Simulation summary

When the scandium tin oxide Sc2SnO5 [Cmcm, No. 63] (temperature: 300, mass of: Sn, mass: 47.9) is calculated with Boltzmann equation in PET-MAD, on a structure that the potential relaxed and DFT didn't, with Sn's mass set to 47.9, the mean lattice thermal conductivity at 300 K by the Boltzmann equation in a learned potential, with one element's mass changed is 15.89 W/(m K), the lattice thermal conductivity in its best direction at 300 K by the Boltzmann equation in a learned potential, with one element's mass changed is 17.85 W/(m K), the lattice thermal conductivity in its worst direction at 300 K by the Boltzmann equation in a learned potential, with one element's mass changed is 12.84 W/(m K), the ratio of the best direction's lattice thermal conductivity to the worst's at 300 K by the Boltzmann equation in a learned potential, with one element's mass changed is 1.39, the mean lattice thermal conductivity with one isotope of each element at 300 K by the Boltzmann equation in a learned potential, with one element's mass changed is 15.94 W/(m K) and the mean width of the phonons, as a share of their frequency, at 300 K by the Boltzmann equation in a learned potential, with one element's mass changed is 1.58 %. We ran r2SCAN meta-GGA on FeAl4Si [I4/mcm] and found that its theoretical band gap is 0.00 eV. When TeO3 [R-3c] is calculated with HSE06 hybrid DFT, the theoretical band gap is 2.93 eV. Measurements on it find a band gap of 3.25 eV (VF3-type rhombohedral (phase I, beta-TeO3), powder). We ran r2SCAN meta-GGA on the niobium vanadium boride NbV2B6 [P6/mmm, No. 191] and found that its volume is 8.2 Å³/atom.